{"formula": "β-Si3N4", "sg": "P63/m", "case": "+1% uniaxial strain along [0001]", "xc": "DFT-PBEsol", "atomic volume [Å³ per atom]": 10.5, "lab value": "unstrained Si3N4 (P63/m): volume = 10.39 Å³/atom (150 K, diffraction)"}
{"formula": "ordered Ta₀.₅Nb₀.₅N", "sg": "P6̄m2", "case": "-3.6% biaxial strain in the (0001) plane", "xc": "MACE-MPA-0 (machine-learned potential)", "atomic volume [Å³ per atom]": 10.4}
{"formula": "layered TiLiO₂", "xc": "MACE-MPA-0 (machine-learned potential)", "atomic volume [Å³ per atom]": 9.4}
{"formula": "stannite-type HgCu₂SiTe₄", "case": "-2.4% biaxial strain in the (001) plane", "xc": "MACE-MPA-0 (machine-learned potential)", "atomic volume [Å³ per atom]": 28.6}
{"formula": "Ir₃Mn", "sg": "Cmcm", "case": "+2% biaxial strain in the (001) plane", "xc": "SCAN", "atomic volume [Å³ per atom]": 13.6}
{"formula": "AlGaO₃", "sg": "R3m", "xc": "DFT-PBE", "atomic volume [Å³ per atom]": 11.3}
{"formula": "fluorite-type CoSi₂", "xc": "DFT-PBE", "atomic volume [Å³ per atom]": 12.8, "lab value": "volume = 12.87 Å³/atom (diffraction)"}
{"formula": "NiAs-type TiSb", "sg": "P6₃/mmc", "case": "+1% uniaxial strain along [0001]", "xc": "DFT (LDA)", "atomic volume [Å³ per atom]": 21.0, "lab value": "unstrained TiSb (P63/mmc): volume = 22.91 Å³/atom (diffraction)"}
{"formula": "Zn₆S₃SeTe₂", "sg": "P3m1", "case": "+0.8% biaxial strain in the (0001) plane", "xc": "Stillinger-Weber (force field)", "atomic volume [Å³ per atom]": 23.6}
{"formula": "Zr₂CaBaO₆", "sg": "I4̄2m", "xc": "rigid-ion Morse (force field)", "atomic volume [Å³ per atom]": 14.0}
{"formula": "PtZrRb₄Br₁₂", "sg": "P3̄m1", "xc": "SevenNet-0 (machine-learned potential)", "atomic volume [Å³ per atom]": 37.0}
{"formula": "SrC₂N₂S₂", "sg": "C2/c", "case": "-1% biaxial strain in the (001) plane", "xc": "PET-OMAD-S (machine-learned potential)", "atomic volume [Å³ per atom]": 18.3, "lab value": "unstrained SrC2N2S2 (C2/c): volume = 19.12 Å³/atom (diffraction)"}